DFT results

Fe2OCl4 (Pmmn); DFT-r2SCAN; formation energy -1.20 eV/atom
BaMgSi (P4/nmm); DFT-r2SCAN; cell volume per atom 28.3 Å³/atom; vs measured: volume 27.88 Å³/atom (diffraction)
diamond-cubic Ge (Fd-3m); DFT-PBE; net magnetization 0.00 μ_B/atom
tetragonal PbBe4O5 (P-421m, no. 113); r²SCAN+rVV10; formation energy -2.56 eV/atom
Ga4SnTeSe4 (R3m); r²SCAN+rVV10; cell volume per atom 27.1 Å³/atom
cubic Th3InN (Pm-3m, no. 221); DFT-r2SCAN; G-modulus 46 GPa; elastic modulus 120 GPa
double perovskite strontium magnesium tungstate (I4/m, no. 87); DFT-PBE; cell volume per atom 12.7 Å³/atom
tetragonal Cs2EuAlO4 (I-4, no. 82); DFT-r2SCAN; ρ 5.13 g/cm³; energy relative to competing phases 94 meV/atom; atomization energy per atom 4.84 eV/atom
orthorhombic KAgI2 (potassium diiodoargentate) (Pna21, no. 33); DFT-HSE06; calculated minimum direct band gap 3.59 eV
trigonal RbVWBr6 (P3m1, no. 156), element: W; r²SCAN+U+V (U and V by linear response); band gap calculated with r²SCAN+U+V 3.57 eV
cubic MgAu2Sn3 (Pn-3m, no. 224); DFT-r2SCAN; net magnetization 0.00 μ_B/atom
rhombohedral NaVF6 (R-3, no. 148), treated as non-magnetic; r²SCAN+U; cell volume per atom 14.2 Å³/atom
tetragonal NaCoO2 (sodium cobalt oxide) (I-42d, no. 122); r²SCAN+U; cell volume per atom 13.3 Å³/atom
tetragonal PbSiO4 (I41/amd, no. 141); DFT-r2SCAN; formation energy -1.86 eV/atom
Tl3Mn4F13 (I4/mmm); DFT-HSE06; calculated bandgap 0.15 eV
monoclinic La2NiRuO6 (P21/c, no. 14); r²SCAN+U; ρ 7.19 g/cm³; energy relative to competing phases -17 meV/atom